Compound	Space group	Functional	Result	measured
rhombohedral potassium hexafluoroarsenate	R-3	r²SCAN+rVV10	bulk modulus 27 GPa	-
tetragonal MoOs6Si3	P4mm	r²SCAN	net moment 0.00 μB/atom	-
rhombohedral PbCoF6	R-3	r²SCAN+U	volume 13.9 Å³/atom	-
Lu4Bi2O9	C2/m	r²SCAN	energy of formation -2.94 eV/atom	-
orthorhombic LiNi2Cl6	Fdd2	PBE	largest atomic moment 1.40 μB; magnetisation 0.00 T; lead of parallel spins over the best other order -2 meV per magnetic atom	-
monoclinic Cs3LiBS4	C2/m	r²SCAN	volume 34.2 Å³/atom	-
triclinic PaCl4F	P-1	r²SCAN+rVV10	energy of formation -2.53 eV/atom	-
β-barium hexafluorozirconate	-	r²SCAN	density 4.74 g/cm³; energy above competing phases 9 meV/atom; cohesive energy 5.79 eV/atom	-
orthorhombic Rb6AuBiTe	Imm2	r²SCAN+rVV10	net moment 0.00 μB/atom	-
hexagonal GdCoNi3B	P6/mmm	r²SCAN	energy of formation -0.35 eV/atom	-
Cd2SnSe4	P1	r²SCAN+rVV10	energy of formation -0.57 eV/atom	-
rhombohedral Ba2Pt	R-3m	the RPA on formation and cohesion (on PBEsol's orbitals)	formation energy by the RPA -0.62 eV per atom	-
CoV2O5F2	Pnc2	r²SCAN+U	energy of formation -2.24 eV/atom	-
orthorhombic barium magnesium fluoride	Cmc21	PBE0	volume 14.8 Å³/atom	volume = 14.44 Å³/atom (100 K, diffraction)
Sr2CrRuO6	P4/mmm	r²SCAN+U	energy of formation -2.44 eV/atom	-
monoclinic Dy2CoTcO6	P21/c	r²SCAN	volume 11.4 Å³/atom	-